Y$_2$Ge$_2$O$_7$ (yttrium pyrogermanate) [P2$_1$/m]; r2SCAN+D3(BJ)-ATM; heat of formation -2.85 eV per atom
BaTa2Se6 [P-31m]; BLYP; lowest zone-center optical phonon frequency (negative if imaginary) -74.02 cm^-1
In2 Pd3 [I4/mmm], using the Pd$_3$Al$_2$ cell parameters; optB88-vdW; near-Fermi-level density of states (DOS, window half-width ≈ 0.2 eV) 0.315 states/eV per atom
Cd1 S1 Se5 Zn5 [Cm]; r²SCAN (remark: without LO-TO splitting); highest phonon wavenumber at q = 0 (without LO–TO splitting) 307 cm^-1
Co1 Ni2 Ru1 Si8 [P4/mmm]; HSE06; calculated energy gap 0.00 eV
Pt2 Ta5 Ti1 [P-4m2]; HSE06 (remark: doubtful: it includes the strain energy of another functional's geometry); heat of formation -0.58 eV per atom
Ag1 In1 Zr1 [P6$_3$/mmc], using the MgZrAg cell parameters; HSE06; near-Fermi-level density of states (DOS, window half-width ≈ 0.2 eV) 0.545 states/eV per atom
CuRh2Zn [I-4m2]; r²SCAN; calculated energy gap 0.00 eV
ordered PbGe$_{0.5}$Sn$_{0.5}$ [R-3m]; PBEsol; average volume per atom 34.8 Å^3/atom
FeInF6 [R-3]; r2SCANh (remark: not the ground state); largest on-site spin moment 4.260 μ_B
Pb1 Si2 Sn1 [R3m]; LDA (remark: doubtful: the cell and its end members may not have kept one structure); ΔH$_{mix}$ relative to SnSi$_3$ (R3m) and SnPb$_3$ (R3m) 142.6 meV/atom
Cu1 In2 Sb1 Se2 [I-4m2]; HSE06; average volume per atom 28.1 Å^3/atom
VTiSiC3 [P3m1], at 3 GPa; HSE06; calculated energy gap 0.00 eV
La1 Li1 Te2 [P3m1], using the LiYTe$_2$ cell parameters; vdW-DF-cx; calculated lowest direct band-gap energy E$_{dir}$ 1.445 eV
GaInPSb [I212121]; LDA; lowest zone-center optical phonon frequency (negative if imaginary) 56.48 cm^-1
Al5 In1 P3 Sb3 [P3m1]; vdW-DF-cx; heat of formation -0.24 eV per atom
Cr1 Ir1 [P4/mmm]; WC; near-Fermi-level density of states (DOS, window half-width ≈ 0.4 eV) 1.084 states/eV per atom
C3 S1 Se2 Y6 [C2/m], +0.5% isotropic strain within the (001) plane; PBEsol; average volume per atom 19.3 Å^3/atom
Li3 O4 U1 [I4/mmm]; r²SCAN; largest on-site spin moment 0.823 μ_B
Co1 Ni7 [Fm-3m]; PBEsol+SOC; net magnetization 0.74 μB per atom
ordered Cd$_{0.4}$Hg$_{0.6}$Te [R3m]; r²SCAN; length of lattice vector a 4.647 Å; lattice constant c 56.79 Å; theoretical density 6.869 g/cm3; average nearest-neighbor distance ⟨d$_{NN}$⟩ 2.842 Å; minimum first-shell distance around Te 2.839 Å; longest Te bond length in the first coordination shell 2.854 Å
Hf3 N4 Nb1 [Pmm2]; GAM (remark: doubtful: it includes the strain energy of another functional's geometry); heat of formation -0.58 eV per atom
Ac2 Lu2 S1 Te5 [Cm], -0.8% isotropic strain within the (010) plane; PBEsol; average volume per atom 31.1 Å^3/atom
Al1 Ga3 Ge2 Rb4 Si2 [Imm2]; r²SCAN; length of lattice vector a 4.230 Å; lattice parameter b 23.15 Å; lattice constant c 7.319 Å; theoretical density 3.611 g/cm3; average nearest-neighbor distance ⟨d$_{NN}$⟩ 2.880 Å; minimum first-shell distance around Rb 3.765 Å
Ag2 Au1 Zr1 [I4/mmm]; MACE-MPA-0 (machine-learned potential); lowest zone-center optical phonon frequency (negative if imaginary) 95.70 cm^-1
CsCl-type CoSi [Pm-3m], +6.75% shear strain between [001] and [110]; PBEsol+DMFT; maximum long-time d-shell magnetic moment in the paramagnetic phase 0.257 μ_B; max. instantaneous d moment 1.313 μ_B; quasiparticle mass enhancement 1/Z 1.449
L12 Fe$_3$Pt [Pm-3m], +3% (111) biaxial strain, out-of-plane dimension fixed; MEAM (force field); lowest zone-center optical phonon frequency (negative if imaginary) 125.6 cm^-1
ordered HgSe$_{0.125}$Te$_{0.875}$ [P-4m2]; r²SCAN (remark: without LO-TO splitting); highest phonon wavenumber at q = 0 (without LO–TO splitting) 148 cm^-1
Co1 Nb1 Pd1 Si2 [I-4m2]; HSE06 (remark: doubtful); average volume per atom 14.1 Å^3/atom
ZnO (zinc(II) oxide) [F-43m], -2.4% [001] uniaxial strain; LDA (remark: without LO-TO splitting); highest phonon wavenumber at q = 0 (without LO–TO splitting) 416 cm^-1 [expt.: ZnO (P63mc): highest zone-centre phonon = 552 cm⁻¹ (the silent B1 mode, at 10 K, by inelastic neutron scattering, on a single crystal)]
At2 K1 Na1 Se6 [R3]; PBEsol; elastic modulus C$_{44}$ 1.71 GPa
ScAlO$_3$ (scandium aluminate) [P2$_1$/m], -3% isotropic strain within the (100) plane; r²SCAN; length of lattice vector a 5.280 Å; lattice parameter b 3.139 Å; lattice constant c 7.211 Å; theoretical density 3.470 g/cm3; average nearest-neighbor distance ⟨d$_{NN}$⟩ 1.834 Å; minimum first-shell distance around O 1.749 Å [expt.: unstrained ScAlO3 (perovskite, Pnma): density = 4.28 g/cm³]